DFT results

* ZnGd2Te4 (Fd-3m, cubic): r²SCAN cell volume per atom 34.1 Å^3/atom
* WO3 (Pna2_1, orthorhombic): r²SCAN+D4 cell volume per atom 13.2 Å^3/atom; vs experiment: WO3 (P21/c): volume = 13.22 Å³/atom (diffraction)
* LaOs2Al2C (P4/mmm): r²SCAN cell volume per atom 16.4 Å^3/atom
* Y2H5Cl (P3m1, trigonal): r²SCAN+D4 cell volume per atom 11.8 Å^3/atom